Simulation summary

r²SCAN predicts that Ba₂MgN₆C₆O₆ (space group R3̄, rhombohedral) has a volume of 11.4 Å³ per atom. In experiments on it, the volume is 11.37 Å³/atom (153 K, diffraction). HSE gives LaCuSb (space group P63/mmc) a calculated band gap of 0.00 eV. AM05 predicts that Pb₂TeSe (space group P4/mmm, tetragonal) (same cell size and shape as Ba₂TeSe) has a density of states within about 0.2 eV of the Fermi level of 0.546 states/eV per atom and a mean Fermi velocity of 3.522 10⁵ m/s. MACE-MPA-0 (machine-learned potential) predicts that the Pd-Al-Sn compound Pd₉AlSn₂ (space group P4/mmm, tetragonal) (remark: without LO-TO splitting) has a highest zone-center phonon frequency of 226 cm⁻¹.